Calculated properties

We ran DFT (r2SCAN) on a Fe-on-Ru substitution (site 5 of 7) in Co5Ru7 (P3m1) (14.3% Fe) (remark: not the ground state) and found that its cell parameter a is 2.648 Å, its cell parameter along the c axis is 24.58 Å, its average nearest-neighbor distance at the 12-coordinate dopant site is 2.583 Å and its relative change in volume per atom is -0.900 %. When YMg4Ca5 (101) (P4/mmm) (11.4 Å film) is calculated with HSE12s, the WF is 3.05 eV. When Co7V (P-6m2) is calculated with DFT (r2SCAN) (remark: doubtful), the average DOS within approximately ±0.4 eV of the Fermi level is 0.825 states/eV per atom, the spin polarization around the Fermi energy is -62.17 % and the largest local magnetic moment (spin contribution) is 1.898 Bohr magnetons. We ran DFT-PBEsol on a neutral vacant Cu site (next to 8 Al and 2 Ru) in Al8Cu2IrRu (C222) (36-atom cell) and found that its average DOS within approximately ±0.4 eV of the Fermi level is 0.387 states/eV per atom. When CsPb2Cl5 (Immm) is calculated with DFT-PBEsol, the lowest optical-branch frequency at the BZ center (negative for an imaginary mode) is 34.93 cm^-1. When a Si-on-Sn substitution (site 1 of 3) in Sn6Mn6Mg (P6/mmm) (16.7% Si) is calculated with DFT (r2SCAN), the average DOS within approximately ±0.4 eV of the Fermi level is 0.486 states/eV per atom, the spin polarization around the Fermi energy is -15.02 % and the largest local magnetic moment (spin contribution) is 2.662 Bohr magnetons. When Cu3Ni4Co5 (Cm) is calculated with MACE-MPA-0 (machine-learned potential), the V/N is 11.2 Å³/atom. We ran DFT (r2SCAN) on a two-dimensional crystal of TlMoOI4 (C2) (2 layers) (remark: not the ground state) and found that its total magnetic moment per atom is 0.14 μB per atom. When a neutral In vacancy in Au5InGe (P4/mmm) (28-atom cell, from the pure elements) is calculated with DFT-PBEsol, the E_f is 1.14 eV. When CuPtSc (110) (I4mm) (9.5 Å film) is calculated with WC, the average DOS within approximately ±0.2 eV of the Fermi level is 0.575 states/eV per atom. We ran OFR2 on Pt8Ir (110) (I4/mmm) (17.6 Å film) and found that its average DOS within approximately ±0.2 eV of the Fermi level is 1.796 states/eV per atom. When a Bi-on-Te substitution (next to 1 Cd and 3 Hg) in ZnHgCd2Te4 (R3m) (1 in 16) is calculated with DFT (r2SCAN), the computed largest energy gap near the Fermi level is 0.279 eV. When Al2MnMo3C2 (P3m1) is calculated with PBEsol+DMFT, the maximum PM-phase persistent d-shell moment is 1.402 Bohr magnetons and the instantaneous d-shell moment (maximum over sites) is 2.293 Bohr magnetons. We ran DFT-PBEsol on Ti substituting for Zr in Zr (Fm-3m) (1 in 27) and found that its substitution energy is 0.23 eV. We ran DFT (LDA) on Zr5N2 (P-1) and found that its average DOS within approximately ±0.4 eV of the Fermi level is 0.721 states/eV per atom. When Mo3VNb (C2/c) is calculated with DFT (r2SCAN), the cell parameter a is 4.446 Å, the unit-cell edge length b is 15.70 Å and the cell parameter along the c axis is 4.448 Å. When the (11-20) surface of WAlN2 (P3m1) (6.0 Å film) is calculated with MS-PBEl, the ionization energy is 3.64 eV. When a neutral Sb vacancy in Mg3Pd4Sb (R-3m) (32-atom cell, from the pure elements) is calculated with rVV10 (remark: doubtful: it includes the strain energy of another functional's geometry), the E_f is 1.39 eV. We ran DFT-PBEsol on PtFe (C2/m) and found that its average DOS within approximately ±0.2 eV of the Fermi level is 0.796 states/eV per atom, its mean carrier speed at the Fermi energy is 3.453 10⁵ m/s, its spin polarization around the Fermi energy is -42.57 % and its largest local magnetic moment (spin contribution) is 2.823 Bohr magnetons. In the lab, PtFe (P4/mmm) shows an ordered moment of 2.8 μB (for Fe). We ran N12 on a Sb-on-Ni substitution in rutile NiF2 (1 in 8) (remark: doubtful: it includes the strain energy of another functional's geometry) and found that its substitution energy is -0.14 eV. When the (110) surface of MgRuRhSi (F-43m) (6.3 Å film) is calculated with DFT (LDA) (remark: doubtful), the average DOS within approximately ±0.2 eV of the Fermi level is 0.733 states/eV per atom. When a thin (110)-oriented layer of AlIrRuTi (about 11 Å thick, with In for the outermost Al) is calculated with hybrid DFT (HSE06), the computed energy gap is 0.00 eV. When NiCoMo2Si2 (11-20) (R3m) (3.9 Å film) is calculated with DFT (r2SCAN), the WF is 4.70 eV. When AlCa2GeAs (010) (P21/m) (16.9 Å film) is calculated with SevenNet-0 (machine-learned potential), the γ_surf is 0.71 J m-2.